Calculated properties

With PBEsol, we obtain for Ca2O6PbZr [P2_1/c] an onset of strong absorption (10 per μm) of 3.083 eV, a reflectance at 589 nm of 17.16 %, a refractive index at 589 nm of 2.414, an extinction coefficient at 589 nm of 0.000, a refractive index at 193 nm of 2.166 and an extinction coefficient at 193 nm of 1.132.
Calculations on Zr3Ti3Sn2Ge [P-62m] with optB88-vdW (remark: doubtful: it includes the strain energy of another functional's geometry) yield a formation energy of -0.54 eV/atom.
With AM05, we obtain for BaSrNb4O12 [P2/m] (-1.2% biaxial strain in the (100) plane) a calculated smallest direct gap of 3.198 eV. Experimentally, unstrained Ba0.5Sr0.5Nb2O6 (alloy, P4bm) has a smallest direct gap of 4.4 eV (photoelectrolysis quantum efficiency).
With SevenNet-l3i5 (machine-learned potential), we obtain for Co6Ir [R-3m] an elastic constant C44 of 82.44 GPa, a Poisson's ratio (Hill average) of 0.312, a longitudinal speed of sound in a polycrystal of 5.448 km/s, a transverse speed of sound in a polycrystal of 2.849 km/s and an elastic Debye temperature of 417.1 K.
Calculations on In3Sc2N5 [C2/m] (+3% uniaxial strain along [001], other dimensions held) with AK13 yield a mean electron effective mass of 0.21 m_e.
Calculations on V6WFe [Amm2] (-0.5% biaxial strain in the (001) plane) with r2SCAN yield a density of states within about 0.2 eV of the Fermi level of 1.084 states/eV per atom, an energy relative to the unstrained cell of 0.588 meV/atom and a mean in-plane stress, positive in tension of -1.106 GPa.
Calculations on CoPtNi6Si8 [Pm] (-1% biaxial strain in the (001) plane) with r2SCAN yield a volume of 12.1 Å³/atom.
Calculations on TiFe2Zn [P4/mmm] with r2SCAN+rVV10 (remark: doubtful) yield a calculated band gap of 0.00 eV.
Calculations on NVZr3 [C2/m] with PBEsol+DMFT yield a largest lasting moment of a d shell in the paramagnet of 0.314 μB, a largest instantaneous moment of a d shell of 1.878 μB and a mass enhancement of the quasiparticles of 1.149.
With r2SCAN, we obtain for LuCuP2 [P4/nmm] a volume of 16.0 Å³/atom.
With LDA, we obtain for carbon ditelluride [Pa-3] a density of states within about 0.4 eV of the Fermi level of 0.523 states/eV per atom.
Calculations on Al2CuInO4 [P-6m2] (-2.25% uniaxial strain parallel to [11-20]) with WC yield a volume of 10.8 Å³/atom.
With HSE06, we obtain for Pt2Si4Ti3 [P3m1] a formation energy of -0.50 eV/atom.
Calculations on BiHg2InSr [C2/m] with HSEsol (remark: doubtful) yield a density of states within about 0.2 eV of the Fermi level of 0.129 states/eV per atom.
Calculations on CSc2SnZn [P4/mmm] with PBEsol yield an elastic constant C33 of 190.3 GPa, an elastic constant C44 of 80.50 GPa, a Poisson's ratio (Hill average) of 0.217, a longitudinal speed of sound in a polycrystal of 6.080 km/s, a transverse speed of sound in a polycrystal of 3.655 km/s and an elastic Debye temperature of 470.5 K.
Calculations on D022 Pt3V [I4/mmm] with MEAM (force field) yield a volume of 14.5 Å³/atom. Experimentally, Pt3V (I4/mmm) has a volume of 14.36 Å³/atom (diffraction).
Calculations on hexagonal perovskite barium nickelate (+2% biaxial strain parallel to (0001), zero out-of-plane strain) with HSE06 (remark: doubtful) yield a mean electron effective mass of 1.45 m_e.
With LDA (VWN), we obtain for Ta2WGe2 [P4/mbm] a calculated band gap of 0.00 eV.
Calculations on CuNb2 [P6_3/mmc] (under 10 GPa pressure) with LDA yield a density of states within about 0.2 eV of the Fermi level of 0.835 states/eV per atom.
Calculations on SrCu2O2 [I41/amd] (-1% biaxial strain in the (100) plane) with HSE06 yield a calculated band gap of 3.23 eV. When unstrained SrCu2O2 (I41/amd) is measured, the band gap is 3.3 eV.
With HSE06, we obtain for Au3Sc5 [P4/mmm] a density of states within about 0.2 eV of the Fermi level of 0.840 states/eV per atom.
Calculations on Al3As4Ga3P2 [P3m1] with PBEsol yield a volume of 21.9 Å³/atom.
Calculations on Ba2Ca2SbBiSe [I4mm] with PBEsol yield a formation energy of -1.26 eV/atom.
Calculations on Zr3S3Se2Te [P3m1] (+0.8% biaxial strain in the (0001) plane) with r2SCAN+D3(BJ) yield a lattice constant a of 3.780 Å, a lattice constant c of 18.31 Å, a density of 4.804 g/cm³, a mean distance to the nearest neighbour of 2.647 Å, a shortest distance from Se to its first shell of neighbours of 2.659 Å and a longest distance from Se to its first shell of neighbours of 2.706 Å.